Q: What does r²SCAN+rVV10 give for tantalum monoboride (TaB) (Cmcm)?
A: The average DOS within approximately ±0.2 eV of the Fermi level is 0.197 states/eV per atom and the mean Fermi velocity ⟨v_F⟩ is 6.928 10⁵ m/s.

Task: estimate the r²SCAN+SOC result for Mn8Sn intermetallic (I4/mmm) (uniaxially strained by +2% along [001], zero transverse strain).
Answer: average DOS within approximately ±0.2 eV of the Fermi level 1.046 states/eV per atom

Task: estimate the mTASK result for Hg3Cd2S3Se2 (R-3m).
Answer: average DOS within approximately ±0.2 eV of the Fermi level 0.289 states/eV per atom

Q: What does r2SCAN give for NpN (P63mc)?
A: The average DOS within approximately ±0.2 eV of the Fermi level is 0.755 states/eV per atom, the mean Fermi velocity ⟨v_F⟩ is 0.620 10⁵ m/s, the spin polarisation near the Fermi level is 96.59 %, the largest on-site spin moment is 3.770 Bohr magnetons and the ΔE relative to the B1 phase is 127.7 meV per atom.
In experiments on NpN (Fm-3m), the ordered moment is 1.4 μB (for Np, on a polycrystal).